[r²SCAN] orthorhombic Cd2O3Zn (Imm2, no. 44): net moment = 0.00 μB per atom
[r²SCAN] Ca4Ir6O19 (I23): bulk modulus = 92 GPa
[r²SCAN] Ca3YPt4 (Pm): bulk modulus = 78 GPa
[r²SCAN] MgP4 (P21/c): density = 2.50 g/cm³, energy above competing phases = -110 meV/atom, cohesive energy = 3.46 eV/atom [measured: density 2.56 g/cm³ (CdP4 type, powder, directly measured density)]
[r²SCAN] cubic As7BiGa8 (F-43m, no. 216), (111)-oriented surface (remark: may be polar): surface energy = 0.88 J/m²
[r2SCANh, of the electrons alone, at long wavelengths] anatase-type O2Zr: birefringence = 0.024, refractive index = 1.974 [measured: O2Zr (baddeleyite, P21/c): size of the birefringence 0.07 (greatest minus least index); O2Zr (phase not stated): refractive index 2.1 (at 633 nm)]
[r²SCAN] hexagonal Al9Ni2Sr (P6/mmm, no. 191), (10-10)-oriented surface, treated as non-magnetic: work function = 3.56 eV
[r²SCAN] cubic Hf2ReZn (Fm-3m, no. 225): calculated band gap = 0.00 eV
[r²SCAN] orthorhombic O3SeZn (Pnma, no. 62): calculated band gap = 4.19 eV
[r2SCAN+rVV10] monoclinic CuC4N2H4Cl2 (C2/m, no. 12) (remark: the magnetic order is undecided): largest atomic moment = 0.61 μB, magnetisation = 0.08 T, lead of parallel spins over the best other order = -6 meV per magnetic atom
[perturbation theory (r2SCAN)] monoclinic Bi3S6Sc (P21/m, no. 11), temperature: 600, bands: hse06, carriers: holes, doping: 19: electronic permittivity, as AMSET was given it = 11.6
[r²SCAN] trigonal Al2Zn (P-3m1, no. 164): density = 4.27 g/cm³, energy above competing phases = 24 meV/atom, cohesive energy = 2.86 eV/atom, states at Fermi level = 0.33 per eV per atom
[PBEsol, of the electrons alone, at long wavelengths] sinoite (N2OSi2): refractive index = 1.845, birefringence = 0.111 [measured: refractive index 1.74 (at 589 nm, least principal value)]
[r²SCAN] Ba4ZrO6 (R-3c): energy of formation = -3.10 eV per atom
[r²SCAN] orthorhombic CMn2ScSi (Cmcm, no. 63): calculated band gap = 0.00 eV
[r²SCAN] AlNdO3 perovskite (R-3c, no. 167) (remark: 4f levels left out): calculated band gap = 4.77 eV
[r²SCAN] trigonal Al2BaO8Ti2 (P-3, no. 147): lattice thermal conductivity along a at 300 K by the Boltzmann equation in r2SCAN = 4.36 W/(m K), lattice thermal conductivity along b at 300 K by the Boltzmann equation in r2SCAN = 4.36 W/(m K), lattice thermal conductivity along c at 300 K by the Boltzmann equation in r2SCAN = 2.43 W/(m K), free path beyond which half of the heat is carried at 300 K by the Boltzmann equation in r2SCAN = 8.3 nm, mean lattice thermal conductivity with one isotope of each element at 300 K by the Boltzmann equation in r2SCAN = 3.73 W/(m K), share of the heat-carrying phonons' scattering that is by four-phonon collisions at 300 K by the Boltzmann equation in r2SCAN = 9.9 %
[HSE06] tetragonal MnSe4SnTl2 (I-42m, no. 121): calculated least direct gap = 1.15 eV, calculated band gap with spin-orbit coupling = 0.95 eV
[PBEsol] tetragonal Bi4Ca2Pd3 (I4/mmm, no. 139): density = 9.23 g/cm³, energy above competing phases = 41 meV/atom, states at Fermi level = 0.46 per eV per atom
[r²SCAN] monoclinic AlAsGa2Te3 (Cm, no. 8): volume = 28.9 Å³ per atom
[r2SCAN, with independent particles] tetragonal LaSiTc (P4/nmm, no. 129): film's extinction coefficient k at 365 nm = 2.41, film's refractive index n at 365 nm = 2.76
[r²SCAN] LiLa2TaO6 (P21/c): energy of formation = -3.39 eV per atom
[r2SCAN+rVV10] monoclinic MgTe3Zn2 (Cc, no. 9): largest acousto-optic figure of merit for longitudinal sound = 4.68 10⁻¹⁵ s³/kg, largest Brillouin figure n⁷p²/ρv = 31.1 10⁻⁹ m² s/kg, change of the mean refractive index with pressure = -1.01 10⁻³ per GPa, largest stress-optic coefficient = 31.7 per TPa
[PET-MAD corrected by r2SCAN, by classical dynamics at 300 K] hexagonal C2GaZr3 (P63/mmc, no. 194), temperature: 1600: linear thermal expansion at 300 K in dynamics under a potential corrected by DFT = 7.7 10⁻⁶/K
[r²SCAN] hexagonal In3La3Pd2 (P-62m, no. 189), (10-10)-oriented surface: surface energy = 0.97 J/m²
[HSE06] tetragonal MgSe5Zn4 (I-4, no. 82): calculated least direct gap = 2.65 eV, calculated band gap with spin-orbit coupling = 2.51 eV
[HSE06] orthorhombic AsInTeZn (Pmn21, no. 31): volume = 28.8 Å³ per atom
[r2SCAN+rVV10] orthorhombic C (Immm, no. 71): density = 1.95 g/cm³, energy above competing phases = 426 meV/atom, cohesive energy = 7.28 eV/atom [measured: density 2.3 g/cm³ (3D-polymerized body-centred orthorhombic, phase C, polycrystal, quenched from 13 GPa, 670 K, X-ray density); C (phase not stated): cohesive energy 716.67 kJ/mol (sublimation enthalpy at 298 K, not 0 K)]
[r2SCAN+rVV10] cubic Ca3CdTe4 (P-43m, no. 215): density = 3.73 g/cm³, energy above competing phases = 275 meV/atom, cohesive energy = 3.55 eV/atom
[r²SCAN] Ni (Fm-3m), (110) surface: surface energy = 2.54 J/m² [measured: Ni (Fm-3m): mean surface energy 2.28 J/m²]
[r²SCAN] hexagonal CuGeSc (P-62m, no. 189): volume = 16.1 Å³ per atom
[Slack's formula on r2SCAN's elastic constants] B1 CaS: lattice thermal conductivity at 300 K by Slack's formula = 40.5 W/(m K)